Calculated properties

According to PBEsol, Ag₂Al₂Se₂TeS [No. 1] has an average volume per atom of 24.4 Å³ per atom. According to DD-PBE0, Sr2STe [P4/mmm] (on the lattice of Ba2STe) has a calculated energy gap of 3.40 eV. At the MACE-MPA-0 (machine-learned potential) level, Ti₂N [No. 164] (remark: doubtful: the cell is unstable against strain in DFT) shows an elastic stiffness c44 of 30.79 GPa, a ν_VRH of 0.331, an isotropic aggregate V_P of 7.312 km s⁻¹, a v_t (polycrystal) of 3.678 km s⁻¹ and a Debye characteristic temperature from elastic data of 530.4 K. According to HSE06, CsMgZn₃As₃ [No. 25] (same cell size and shape as CsCdZn₃As₃) has a calculated energy gap of 0.99 eV. Experimentally, LuTaO4 (M'-type fergusonite, P2/a, P2/c) has an electronic permittivity of 4.18 (ceramic, 300 K, infrared reflectivity fit). According to r2SCAN, fergusonite LuTaO₄ [No. 15] has a frequency of the lowest Γ-point optical mode (negative values denote imaginary frequencies) of 103.0 1/cm, an average high-frequency dielectric constant of 4.406 and a n_∞ (orientational average) of 2.099. According to r2SCAN, GeSi₄C₅ [No. 44] has a Voigt–Reuss–Hill shear modulus of 194.6 GPa, an E_VRH of 450.6 GPa, a ν_VRH of 0.158, a Vickers hardness (empirical model) of 29.39 GPa and an isotropic aggregate V_P of 11.19 km s⁻¹. According to PET-MAD-S 1.6 (machine-learned potential), Al4BNPAs3 [Cm] has an average volume per atom of 18.0 Å³ per atom. At the HISS level, Be₂Zn₂STe₃ [No. 25] shows an electron effective mass of 0.38 mₑ. According to r2SCAN, W₃Zn₂CdIn₆ [No. 69] has an average volume per atom of 18.4 Å³ per atom. At the PBEsol level, PbRhF₆ [No. 148] shows an elastic stiffness c13 of 12.17 GPa, an elastic stiffness c33 of 36.18 GPa, an elastic stiffness c44 of 20.87 GPa, a largest local magnetic moment (spin contribution) of 0.557 Bohr magnetons, a ν_VRH of 0.203 and an isotropic aggregate V_P of 2.164 km s⁻¹. Measurements on unstrained GaSb (F-43m) find a thermal conductivity of 40 W/(m K) (300 K). Measurements on unstrained GaSb (zincblende, F-43m) find a thermal conductivity of 33 W/(m K) (298 K) and a thermal conductivity of 0.35 W/(cm K) (300 K). At the PBEsol level, zinc blende GaSb (biaxially strained by +2.4% in the (111) plane) shows a frequency of the lowest Γ-point optical mode (negative values denote imaginary frequencies) of 205.7 1/cm, a mean phonon thermal conductivity κ_ph at a temperature of 300 K of 25.31 W m-1 K-1, a lattice thermal conductivity perpendicular to the c axis at 300 K of 24.49 W m-1 K-1, a κ_L along the c axis at 300 K of 26.95 W m-1 K-1 and an isotropic average of the lattice thermal conductivity tensor at 300 K in the absence of isotopic disorder of 25.84 W m-1 K-1. According to PBEsol, BaPdSnSi₂ [No. 107] has an elastic stiffness c33 of 126.2 GPa, an elastic stiffness c44 of 47.02 GPa, a Drude ħω_p (rms average over x, y and z) of 5.034 eV, a basal-plane Drude plasma energy ħω_p of 5.534 eV, a Drude plasma energy ħω_p along the c axis of 3.844 eV and an orientationally averaged ρλ figure of merit of 15.73 10⁻¹⁶ Ω m². At the PBEsol level, RbK3Na2P2 [P3m1] shows a frequency of the lowest Γ-point optical mode (negative values denote imaginary frequencies) of 60.96 1/cm. At the HSE12s level, NaLiCu₂S₂ [No. 44] shows an average volume per atom of 16.6 Å³ per atom. According to PBEsol, Ge₃S₂Se [No. 63] (remark: without LO-TO splitting) has an ω_max(Γ) of 199 1/cm. According to PBEsol, LaPd₂Ag₃ [No. 191] has a frequency of the lowest Γ-point optical mode (negative values denote imaginary frequencies) of 41.59 1/cm, an ab-plane electron-phonon resistivity at 300 K of 16.78 micro-ohm cm, a c-axis electron-phonon resistivity at 300 K of 8.651 micro-ohm cm, an electron-phonon coupling strength λ of 0.144 and a conduction-electron mean free path at 300 K of 19.85 nm.